First-principles data

compound & space group & experimental value & method & calculated electronic band gap [eV] \\
\hline
Ta3CN2 & P-62m & - & HISS & 0.0 \\
ScVO4 & P2/c & ScVO4 (I41/amd): optical gap = 3.49 eV (77 K, lowest band of the luminescence excitation spectrum) & HSEsol & 3.3 \\
Cs2FBr & R-3m & - & HSE06 & 5.6 \\
hexagonal NiAl2 & #189 & - & LDA & 0.0 \\